trigonal BiVBaO6 (P312) by PBEsol+U -> calculated VBM–CBM gap 1.16 eV
tetragonal ScSbSe (P4/nmm), +3% uniaxial strain parallel to [001] by HISS+SOC -> calculated VBM–CBM gap 0.00 eV
monoclinic Hg5ZnSe2Te4 (Cm), pressurized to 2 GPa by r²SCAN-L -> calculated VBM–CBM gap 0.00 eV
cubic IrMo3 (Pm-3n), -2% uniaxial strain parallel to [111] by HSE12 -> calculated VBM–CBM gap 0.00 eV [experiment: unstrained IrMo3 (Pm-3n): band gap = 0 eV (a metal, no gap)]
rhombohedral LaNaTe2 (R-3m) by DD-r²SCANH -> calculated VBM–CBM gap 2.54 eV
monoclinic SnCu2MgTeSe3 (Cm) by DFT-LDA -> calculated VBM–CBM gap 0.00 eV
Ti3Rh2Pd (P4/mmm) by DFT-LDA -> calculated VBM–CBM gap 0.00 eV
tetragonal AlRh (P4_2/mmc) by HSE -> calculated VBM–CBM gap 0.00 eV
monoclinic BiLaBa2O6 (C2/m), -1.5% uniaxial strain parallel to [010] by HSE -> calculated VBM–CBM gap 3.66 eV [experiment: unstrained BiLaBa2O6 (monoclinic double perovskite, C2/m): optical gap = 1.77 eV (powder, diffuse reflectance)]
rhombohedral Al6Si5 (R-3c), using the Al6Ge5 cell parameters by evGW0@r²SCAN -> calculated VBM–CBM gap 0.84 eV
tetragonal CdCaSr (P4/nmm) by r²SCAN+D3(BJ) -> calculated VBM–CBM gap 0.00 eV
monoclinic WMoTa10 (C2/m), -0.75% (001) biaxial strain by r²SCAN -> calculated VBM–CBM gap 0.00 eV
orthorhombic GeTa3C3Sn (Amm2) by HISS -> calculated VBM–CBM gap 0.00 eV
chalcopyrite CuGaTe2 (I-42d), +0.75% uniaxial strain along [001] by rVV10 -> calculated VBM–CBM gap 0.21 eV [experiment: unstrained CuGaTe2 (chalcopyrite, I-42d): band gap = 1.23 eV]
monoclinic ThCaRb2O4 (P2/m) by HSE -> calculated VBM–CBM gap 4.62 eV
beta-SrCN2 (R-3m) by r²SCAN -> calculated VBM–CBM gap 3.55 eV
Ga2AlSbTe3 (Cm), on the lattice of Ga2AlAsTe3 by PBEsol0 -> calculated VBM–CBM gap 1.46 eV
2H-GaS by HSE06+D3 -> calculated VBM–CBM gap 2.55 eV [experiment: band gap = 2.5 eV]
orthorhombic InNaH4 (Cmcm) by DD-RSH-CAM -> calculated VBM–CBM gap 6.81 eV
4H-SnS2, +3.6% shear deformation between [0001] and [1-100] by SCAN -> calculated VBM–CBM gap 1.71 eV [experiment: unstrained SnS2 (4-layer polytype, P63mc): band gap = 2.22 eV (optical absorption)]
MgCd4Se3S2 (C2) by HSE -> calculated VBM–CBM gap 2.07 eV
monoclinic Al2Ga2TeSe5 (Cm) by rVV10 -> calculated VBM–CBM gap 0.82 eV
HfZrTi2N4 (Pmmm) by r²SCAN -> calculated VBM–CBM gap 0.00 eV
hexagonal SnPdZr (P6_3mc) by r²SCAN -> calculated VBM–CBM gap 0.00 eV